formula	space group	system	method	remark	result	observed
TaO2F	Imma, #74	neutral O vacancy (VO) (site 1 of 2), 32 atoms per supercell, pure elements as reference	SevenNet-0 (machine-learned potential)	-	formation energy 5.16 eV	-
Y3AlO6	R-3	neutral Li interstitial, 40-atom cell	DFT-HSE06	-	theoretical widest gap near the Fermi level 6.097 eV; theoretical gap between filled and empty levels 0.000 eV	-
ZrAgScS4	Imma, #74	neutral Zr vacancy (VZr), 28 atoms per supercell	DFT-r2SCAN	-	mean outward shift of the defect site's first shell of neighbours 0.061 Å; largest shift of a host atom 0.187 Å	-
Al2CoFe	Fm-3m, #225	(110) facet, 6.0 Å thick film	HISS	doubtful: it includes the strain energy of another functional's geometry	surface energy 0.87 J/m²	-
Zn9Ca2Sr	C2/m, #12	Ta atom occupying a Ca lattice site (TaCa), 1 in every 6 substituted	DFT-r2SCAN	-	lattice constant a 9.457 Å; lattice constant b 5.462 Å; lattice constant c 9.078 Å; mean distance from the doped site to its 16 nearest neighbours 3.133 Å; change in volume per atom -2.913 %	-
In3La9N2	P-3m1, #164	-	DFT-HSE06	-	density of states within about 0.4 eV of the Fermi level 0.596 states/eV per atom	-
Sc5Ag4Al	P4/mmm	(110) surface, 9.6 Å film	PET-MAD-S 1.6 (machine-learned potential)	-	surface energy 1.32 J/m²	-
Cu4Pd2Ca2P5	I4/mmm, #139	neutral Pd vacancy (VPd), 26 atoms per supercell	MS0	-	density of states within about 0.4 eV of the Fermi level 0.287 states/eV per atom	-
CrRbI3	P-1, #2	-	ωB97X	doubtful: the result may have an error that comes from the set-up or the analysis	theoretical widest gap near the Fermi level 6.195 eV	-
PdPt2B	Cmcm, #63	(100) facet, 8.4 Å thick film	vdW-DF2	-	theoretical band gap 0.00 eV	-
Ca5Sb3	P6_3/mcm, #193	Pb atom occupying a Sb lattice site (PbSb), 1 in every 12 substituted	DFT-r2SCAN	-	substitution energy 1.12 eV	-
TaY3O7	P-1, #2	N atom occupying an O lattice site (NO) (site 1 of 7), 1 in every 28 substituted	DFT-r2SCAN	doubtful	theoretical widest gap near the Fermi level 2.255 eV	-
LaCaBa2Te4	P2/m, #10	-	BEEF-vdW	-	formation energy -1.71 eV per atom	-
Ta2Mo3	P4/mmm	(110) surface, 9.0 Å film	HSE12s	doubtful	density of states within about 0.2 eV of the Fermi level 0.579 states/eV per atom	-
AuLaO3	P2_1/m, #11	(100) facet, 15.3 Å thick film	HSEsol	-	theoretical band gap 3.29 eV	-
YbAgBi	P63mc	-	DFT-r2SCAN	-	lattice constant c 7.711 Å	a = 4.806, c = 7.776 Å (powder XRD)
Zr2C	-	(001) film, about 9 Å thick, with V for the outermost Zr	DFT-PBEsol	-	density of states within about 0.2 eV of the Fermi level 0.879 states/eV per atom	-
InGaAl3As5	Cm	(010) surface, 6.1 Å film	DFT-PBEsol	-	theoretical band gap 0.27 eV	-
Sn6GeSi5	Pm, #6	Sb atom occupying a Si lattice site (SbSi) (site 3 of 5), 1 in every 10 substituted	r2SCAN+SOC	-	density of states within about 0.4 eV of the Fermi level 0.154 states/eV per atom	-
Ba2Se3	Cmc21	(010) surface, 17.6 Å film	DFT (LDA)	-	ionization potential 4.18 eV	-
HgAg2GeS2Te2	Fmm2, #42	-	DFT-PBEsol	-	lattice constant a 8.309 Å; lattice constant b 8.671 Å; lattice constant c 11.84 Å; density 6.292 g/cm³; mean distance to the nearest neighbour 2.460 Å; shortest distance between two atoms 2.276 Å	-
Zr4NiZn3	P4/mmm	(110) surface, 6.9 Å film	DFT-PBEsol	-	work function 3.99 eV	-
Ta4ZrC5	I4/mmm, #139	(001) facet, 11.2 Å thick film	optB88-vdW	-	work function 3.94 eV	Ta0.8Zr0.2C (alloy): work function = 4.01 eV (polycrystal, 1800 K, effective work function for A = 120 A/cm2/K2, vacuum hot-pressed, thermionic emission)
A15 Mo3Ge	-	vanadium atom occupying a Mo lattice site, 1 in every 24 substituted	PET-MAD-S 1.6 (machine-learned potential)	-	substitution energy -0.53 eV	-